At the r2SCAN level, cubic Pd3Te (space group Fm-3m) shows a bulk modulus of 146 GPa.

According to r2SCAN, Y3Ag2Zn (space group P4/mmm) has a bulk modulus of 70 GPa.

At the r2SCAN level, tetragonal ordered CaMg0.5Zn1.5Al2 (space group P-4m2) shows a bulk modulus of 60 GPa.

At the r2SCAN+rVV10 level, tetragonal Cs4HfSe4 (space group I-42m) shows a bulk modulus of 18 GPa.

According to r2SCAN, Mg2Al3MoS8 (space group R-3m) has a bulk modulus of 87 GPa.

At the r2SCAN level, VFe6Al5 (space group C2/m) shows a bulk modulus of 110 GPa.

At the r2SCAN+U level, rhombohedral MgMn4O8 (space group R-3m) shows a bulk modulus of 106 GPa.

Measurements on Mg3(PO4)2 (P21/c) find a bulk modulus of 81.6 GPa (chopinite (Mg-sarcopside), Mg3(PO4)2-II, powder, 300 K, synchrotron energy-dispersive XRD). At the r2SCAN level, farringtonite Mg3(PO4)2 (space group P21/c) shows a bulk modulus of 82 GPa.